Computed values

[PBEsol] Al2SnTe [I-42d]: heat of formation = -0.1 eV per atom
[HISS] Ti6CSb2(101) [Fm-3m], 14.3 Å film: calculated energy gap = 0.0 eV
[v2-sregTM] spinel FeV2O4, magnesium substituting for iron (Mg(Fe)), 1 in 4: D(E) averaged from about 0.4 eV below to about 0.4 eV above EF = 0.628 states/eV per atom, spin polarisation in the vicinity of the Fermi level = 95.62 %, total spin moment per cell = 4.002 μ_B, max. atomic spin moment ms = 3.423 μ_B
[PBEsol] Co2BiO6(11-20) [P-31m], 9.7 Å film: D(E) averaged from about 0.2 eV below to about 0.2 eV above EF = 0.657 states/eV per atom, spin polarisation in the vicinity of the Fermi level = -42.32 %, max. atomic spin moment ms = 1.022 μ_B
[HSE06] MgHfSn2(10-10) [R-3m], 3.8 Å film (remark: doubtful): D(E) averaged from about 0.2 eV below to about 0.2 eV above EF = 0.552 states/eV per atom
[r2SCAN] Sc2Cu2In [P4/mbm] (remark: doubtful: the k-mesh, or the interpolation on it, may be too coarse): unit-cell edge length a = 7.181 angstrom, cell length c = 3.474 angstrom
[r2SCAN+rVV10] Co4CuSe8 [F-43m], (001) surface, 14.6 Å film: D(E) averaged from about 0.2 eV below to about 0.2 eV above EF = 0.499 states/eV per atom
[HSE12s] MgCuAs(11-20) [P3m1], 4.1 Å film: EA = 3.8 eV
[r2SCAN+D3(BJ)] SrAsP2 [P-1] (remark: doubtful: it includes the strain energy of another functional's geometry): heat of formation = -0.8 eV per atom
[r2SCAN+D3(BJ)-ATM] KSnFI2 [P21/m], Te substituting for I (5-fold site), 1 in 12 (remark: doubtful: it includes the strain energy of another functional's geometry): ΔE_sub = 1.9 eV
[AM05] ziesite (Cu2V2O7) (remark: not the ground state; doubtful: the run may have ended in a false, metastable or unconverged electronic or spin state): net spin moment = 0.0 μ_B/atom
[HSE06] LaInPo2 [Amm2]: calculated largest spacing between adjacent energy levels near the Fermi level = 0.360 eV, calculated energy of the lowest unoccupied state relative to the highest occupied state = 0.360 eV
[r2SCAN+rVV10] Zr2AgAl2 [P4/mbm], neutral silver-on-zirconium antisite (AgZr), 40-atom cell, from the pure elements: E_form = 1.8 eV
[MACE-MPA-0 (machine-learned potential)] Pt5NiGe4(010) [Amm2], 3.5 Å film: surface energy γ = 0.7 J m⁻²
[mBEEF] B1 FeO: D(E) averaged from about 0.4 eV below to about 0.4 eV above EF = 0.709 states/eV per atom, spin polarisation in the vicinity of the Fermi level = -99.88 %, max. atomic spin moment ms = 3.689 μ_B [expt.: ordered moment 4.03 μB (for Fe, for the composition Fe₀.₉₉O, at 8 K, by neutron diffraction, on a powder)]
[r2SCAN+SOC] Zn2InAl2(100) [I4/mmm], 9.9 Å film (remark: doubtful): D(E) averaged from about 0.2 eV below to about 0.2 eV above EF = 0.371 states/eV per atom
[HSE06] ordered CdSn0.5Ge0.5As2 [I-4]: calculated energy gap = 0.4 eV
[PBEsol] SnGeBi4Te8, sheet: IP = 4.9 eV
[HSE06] Cs2RbAlCl6 [Fm-3m], neutral chlorine self-interstitial (Cl(i)), 30-atom cell: calculated largest spacing between adjacent energy levels near the Fermi level = 3.764 eV, calculated energy of the lowest unoccupied state relative to the highest occupied state = 2.015 eV, total spin moment per cell = 1 μ_B, max. atomic spin moment ms = 0.575 μ_B
[r2SCAN] Al4HfZr2C6(10-11) [R-3m], 8.6 Å film: D(E) averaged from about 0.2 eV below to about 0.2 eV above EF = 0.277 states/eV per atom
[r2SCAN] ordered Hg0.5Zn0.5Se(010) [Cm], 8.3 Å film: EA = 4.4 eV
[WC] RbNiBr3(10-10) [P6_3/mmc], 18.8 Å film (remark: not the ground state): IP = 4.7 eV
[PBEsol] Pt2GeSi2 [P21/m], (010) surface, 3.6 Å film (remark: doubtful): D(E) averaged from about 0.2 eV below to about 0.2 eV above EF = 0.305 states/eV per atom
[PBEsol] ordered Cd0.8Zn0.2S0.8Te0.2 [I-4m2]: θD^el = 214.8 K